Formula & Space group & System & Method & Remark & Calculated E_g [eV] & lab value \\
\hline
CrCl3 & C2/m & sheet, 1 layer & vdW-DF & - & 1.77 & CrCl3 (C2/m): band gap = 2.68 eV (film, 1 layer, 4.3 K, scanning tunnelling spectroscopy) \\
Ti & - & (0001) film, about 12 Å thick, with Ta for the outermost Ti & PBE & - & 0.00 & - \\
3R-copper indium oxide (112̄0) surface & - & 6.7 Å film & HSE06+D3(BJ) & - & 1.44 & - \\
tetragonal Hf₂ZrWO₈ & P4̄m2 & - & r2SCAN+D3(BJ) & - & 0.00 & - \\
orthorhombic CsHgSbSe₃ & Cmc2₁ & - & HSE06@PBE & - & 1.55 & CsHgSbSe3 (Cmcm): band gap = 1.6 eV (powder, diffuse reflectance) \\
CrBr3 & R-3 & sheet, 1 layer & rev-vdW-DF2 & - & 1.54 & bulk CrBr3 (R-3): optical gap = 1.68 eV (4.2 K, optical absorption) \\
Bi (elemental bismuth) & - & (0001) slab, about 8 Å thick, with Sb for the outermost Bi & LDA & - & 0.00 & - \\
CuPt-ordered GaAlAs2 & R3m & (11-20) surface, 12.1 Å film & PBE & - & 0.95 & - \\
trigonal ScGaN₂ & P3m1 & - & r2SCAN & - & 2.56 & - \\
SiSn & P63mc & (11-20) surface, 4.2 Å film, hydrogen-capped & HSE06@PBE & - & 3.34 & - \\
In3P2Sb & Imm2 & - & HSE06 & - & 0.68 & - \\
tetragonal CaN₂ (calcium pernitride) & I4/mmm & (100) surface, 9.0 Å film & PBE+D3 & - & 0.00 & - \\
rhombohedral Ga₂Al₂As₃Sb (112̄0) surface & R3m & 10.2 Å film & PBEsol & - & 0.47 & - \\
monoclinic TaVO₅ (010) surface & P2₁/m & 9.4 Å film & PBE & - & 1.17 & - \\
InN (indium mononitride) & - & (112̄0) surface, 7.0 Å film & rev-vdW-DF2 & - & 0.47 & bulk InN (P63mc): band gap = 0.68 eV (300 K, direct) \\
rhombohedral Mn₃Fe₄ (0001) surface & R3̄m & 11.2 Å film & PBEsol & doubtful & 0.00 & - \\
trigonal HfZr₃S₈ & P3̄m1 & - & HSE06@PBE & - & 1.59 & - \\
tetragonal SnF₄ (stannic fluoride) & I4/mmm & - & HSE06@PBE & - & 5.53 & - \\
CsCl-type muriate of potash (110) surface & - & 13.6 Å film & HSE06@PBE & - & 5.46 & bulk KCl (Fm-3m): band gap = 8.5 eV \\
chlorargyrite (silver monochloride) & - & (001) surface, 8.2 Å film & PBEsol & - & 0.94 & bulk AgCl (Fm-3m): band gap = 3.2 eV (298 K) \\
cuprite red copper oxide (111) surface & - & 9.8 Å film & LDA & - & 0.61 & bulk Cu2O (cuprite, Pn-3m): band gap = 2.0 eV \\
MgZnSe2 & P4/mmm & (110) surface, 13.6 Å film & PBEsol & - & 0.00 & - \\
Ge (germanium) & - & - & LDA & - & 0.29 & - \\
NaAlAsI & Fmmm & - & PBE & - & 1.12 & - \\